Computed values

[HSE06] Ca4O5Zn (I4/m): calculated bandgap = 4.8 eV
[PBEsol] Ca4Sb5 (I4/mmm): calculated bandgap = 0.0 eV
[HSE06+D3] Zn9O8(OH)F (Pnma): calculated bandgap = 2.7 eV
[HSE06] AuHg2 (P6_3/mmc): calculated bandgap = 0.0 eV
[HSE06] CaHK3O8P2 (C2/m): calculated bandgap = 6.9 eV
[HSE06+D3] GaH4In2O8Tl (P2_1): calculated bandgap = 2.9 eV
[r2SCAN] yttrium oxyfluoride (YOF) (Pnma): calculated bandgap = 5.9 eV [observed: YOF (R-3m): band gap = 7.2 eV (powder)]
[HSE06] H4MoN4W (P-6m2): calculated bandgap = 2.1 eV